First-principles data

We ran DFT (LDA) on a (10-10) slab of ZrN (thickness ≈ 8 Å, Ta substituted for the outermost Zr) and found that its work function is 4.06 eV.
When Zn4TeS2Se [Pm] is calculated with DFT-PBEsol, the hole mass (harmonic mean over directions) is 0.238 m_e, the shear modulus (Hill average) is 29.29 GPa, the Young's modulus (Hill average) is 76.46 GPa, the highest zone-centre vibration of the computed cell is 302.8 cm⁻¹, the energy of mixing from Zn4S3Se and Zn4Te3Se in the Amm2 structure is 40.97 meV/atom and the Poisson's ratio (Hill average) is 0.305.
When a neutral vacancy on the Ge sublattice (V_Ge) in GeSi5 [Imm2] (30-site supercell, μ_Ge at the Ge-rich limit) is calculated with DFT (r2SCAN), the formation energy is 4.03 eV.
When a (001)-oriented surface of InScO3 [C2/m] (13.1 Å thick layer) is calculated with DFT-PBEsol, the electron affinity is 3.75 eV.
When Mg3ZnO4 [P-43m] is calculated with DFT (LDA), the shear modulus (Hill average) is 45.41 GPa, the Young's modulus (Hill average) is 122.8 GPa and the energy of mixing from ZnO and MgO in the F-43m structure is -10.21 meV/atom.
When SrGaGeH [P3m1] is calculated with HSE06@PBE, the calculated band gap is 0.99 eV.
When a neutral vacancy on the In sublattice (V_In) in YInO3 [R32] (30-atom supercell, referenced to the pure elements) is calculated with DFT (r2SCAN), the formation energy is 9.39 eV.
We ran BLYP on PbLa2O4 [Cmcm] and found that its formation energy is -2.92 eV per atom.
We ran DFT-PBE on Sr3GaN3 [P63/m] and found that its elastic constant C44 is 37.03 GPa, its Poisson's ratio (Hill average) is 0.243, its longitudinal speed of sound in a polycrystal is 4.926 km/s, its transverse speed of sound in a polycrystal is 2.869 km/s and its elastic Debye temperature is 352.0 K.
When a (110)-oriented surface of GaAlN2 [P4/mmm] (4.1 Å thick layer) is calculated with r²SCAN+SOC, the surface energy is 1.26 J/m².
We ran HSE06@PBE on a (100)-oriented surface of InGa2N3 [Cmc21] (9.9 Å thick layer) and found that its calculated band gap is 2.32 eV.
Experimentally, YTaO4 (C2/c) has an optical gap of 5.0 eV (single crystal, absorption edge from Tauc plots of polarized transmittance). We ran revTPSS on YTaO4 [P21/c] and found that its calculated smallest direct gap is 2.851 eV.